With DFT-r2SCAN, we obtain for In2BiP in I-42d, No. 122 a volume per atom of 31.4 Å^3/atom.

Calculations on the (20-1) surface of B4C in Cm with r2SCAN+rVV10 (remark: may be polar) yield a γ_surf of 3.14 J m⁻².

With r2SCAN+rVV10, we obtain for Sr6Zn2O in P21/c, No. 14 a total magnetic moment per atom of 0.00 μB per atom.

Calculations on the point defect He_i in Hf2S in P63/mmc, No. 194 with DFT-r2SCAN (remark: in a cell of 18 atoms) yield a He–host binding energy for a single guest atom of -2.97 eV and a relaxation volume Ω_rel of an interstitial helium atom of 6.8 Å3.

Calculations on the (31-2) Mn4Fe3Al surface in C2/m, No. 12 with DFT-r2SCAN yield a γ_surf of 2.01 J m⁻².

With DFT-r2SCAN, we obtain for LiSbTeO6 in R3 a volume per atom of 11.0 Å^3/atom.

Calculations on Sc2InS4 in Fd-3m with DFT-r2SCAN yield a ρ_calc of 3.49 g/cc, an energy above the lowest-energy combination of other phases of 59 meV/atom, an E_coh of 4.89 eV per atom and a Fermi-level density of states of 0.43 per eV per atom.

With r2SCAN+rVV10, we obtain for La6GaSi2 in Immm, No. 71 a volume per atom of 29.8 Å^3/atom.

Calculations on La2W19O57 in P-1 with r2SCAN+U yield a volume per atom of 13.6 Å^3/atom.

With r2SCAN, against HSE06's band edges, we obtain for the point defect N_i in Al2Ge2O7 in C2/c, No. 15 a depth of the donor charge transition level from the CBM of 3.53 eV, an acceptor level position above E_v of 3.70 eV and an ionization energy of the deepest defect level, measured from the nearer band edge of 2.09 eV.

With r2SCAN+rVV10, we obtain for the (001) orthorhombic CaZrO3 surface a γ_surf of 1.49 J m⁻².

With DFT-r2SCAN, we obtain for the (0001) surface of RbAu3Se2 in P-3m1 a γ_surf of 0.14 J m⁻².

With DFT-HSE06, we obtain for monazite-type YPO4 a volume per atom of 11.4 Å^3/atom. As measured, YPO4 (I41/amd) has a volume of 11.90 Å³/atom (diffraction).

Calculations on ordered Sn0.5Ge0.25Si0.25 in I-42d, No. 122 with DFT-HSE06 yield a heat of formation of 0.09 eV per atom.

Calculations on yellow-phase RbSnI3 with DFT-HSE06 yield a theoretical band-gap energy of 2.58 eV.

With DFT-r2SCAN, we obtain for Sc2TaN3 in Pnma (remark: 98% if the elements aren't told apart) an area fraction of the dominant facet family in the Wulff shape of 63 %.

Calculations on ordered Mg0.25Hg0.75Te in P-43m, No. 215 with SCAN yield a total magnetic moment per atom of 0.00 μB per atom.

Calculations on spinel HgCr2Se4 with DFT-r2SCAN yield a shear modulus of elasticity of 27 GPa and a Young's modulus E of 72 GPa.

With HSE06 with spin-orbit coupling where it matters, over all directions, we obtain for Cd2ZnO3 in Cmc21, No. 36 (carriers: electrons) a conduction-band effective mass of 0.20 m₀.

Calculations on Mn in Im-3m, No. 229 with DFT-r2SCAN yield a compression modulus of 80 GPa. Experiment gives Mn (I-43m) a bulk modulus of 118 GPa (293 K).

With DFT-r2SCAN, we obtain for Sr3CoN3 in P63/m, No. 176 a ρ_calc of 4.55 g/cc, an energy above the lowest-energy combination of other phases of -2 meV/atom and an E_coh of 4.19 eV per atom.

Calculations on the neutral point defect V_Fe in Fe3Pt7 in C2/m, No. 12 (Fe-rich) with DFT-r2SCAN yield an energy of formation of 1.94 eV.

Calculations on ordered Hg0.2Cd0.8S in R3m, No. 160 with r2SCAN with spin-orbit coupling yield a Rashba character of the spin texture around the conduction band minimum in r²SCAN of 100 %, a fraction of the CBM spin texture along a single axis (r2SCAN) of 50 %, a r²SCAN-calculated overall uniaxial share of spin polarisation at the conduction band edge of 50 % and a valley splitting energy at the top of the valence band with the r2SCAN meta-GGA of 0.000 meV.

With an estimate of Ce³⁺'s light (r2SCAN+U ΔSCF and a learned potential's force constants, scaled to measurement), we obtain for YAlSe3 in P21/c an estimated Ce³⁺ 5d–4f photoluminescence (PL) energy of 2.31 eV.

With r2SCAN+U, we obtain for Gd4Mo4O11 in Pbam a ρ_calc of 7.65 g/cc and an energy above the lowest-energy combination of other phases of 112 meV/atom.

Calculations on Cu6Mn9O20 in Cm with r2SCAN+U yield a total magnetic moment per atom of 0.83 μB per atom.

Calculations on Ti3Al2 in R-3m, No. 166 with DFT-r2SCAN yield a compression modulus of 116 GPa.

Calculations on ZrMn6Ge6 in P6/mmm with DFT-r2SCAN yield a max. atomic moment of 2.45 μ_B, a μ_0M_s of 0.00 T, a magnitude of the spin polarization at the Fermi level of 0.00 % and an energetic preference for ferromagnetism over the lowest-lying alternative ordering of -11 meV per magnetic atom. Experimentally, ZrMn6Ge6 (P6/mmm) has an ordered moment of 2.06 μB (for Mn, 300 K, neutron powder diffraction).

With DFT-r2SCAN, we obtain for the (-111) surface of Ba8W7N24S in P1 (remark: may be polar) a γ_surf of 0.59 J m⁻².

With DFT-r2SCAN, we obtain for the (110) pyrochlore Tb2Ti2O7 surface a γ_surf of 1.31 J m⁻².

Calculations on HgGaAlO4 in Imma with DFT-r2SCAN yield a compression modulus of 181 GPa.

With DFT-r2SCAN, we obtain for UPtGa in P-62m, No. 189 a ρ_calc of 13.97 g/cc, an energy above the lowest-energy combination of other phases of -83 meV/atom, an E_coh of 5.51 eV per atom and a Fermi-level density of states of 0.60 per eV per atom.